At the DFT-HSE06 level, InCuMg2Se4 [Cm, #8] shows a V/N of 26 Å³/atom.
According to DFT-HSE06, V2ZrTiN4 [P3m1, #156] has an electronic DOS in a window of about ±0.2 eV centered on the Fermi energy of 0.347 states/eV per atom.
At the TPSS level, Cu3AsSe4 [P-43m, #215] shows a V/N of 22 Å³/atom.
According to DD-RSH-CAM, phosphorus(III) fluoride (PF3) [Ama2, #40] (under 0.5 GPa pressure) has a calculated E_gap of 10.8 eV.
At the rVV10 level, Li2TeI6 [R-3, #148] shows a calculated smallest valence-to-conduction band gap at the same k-point of 1.698 eV.
According to GFN1-xTB (tight binding), carborundum (SiC) [Cmmm, #65] (under 3 GPa pressure) has a V/N of 15 Å³/atom. Experimentally, SiC (R3m) at ambient pressure has a volume of 10.33 Å³/atom (diffraction).
According to HISS, GaTlCs2Se6 [Cm, #8] has a V/N of 35 Å³/atom.
According to MACE-MPA-0 (machine-learned potential), Au3MnS4 [I-42m, #121] (remark: doubtful: it relaxed to a cell whose proportions differ from the given one's by over 8%) has a V/N of 21 Å³/atom.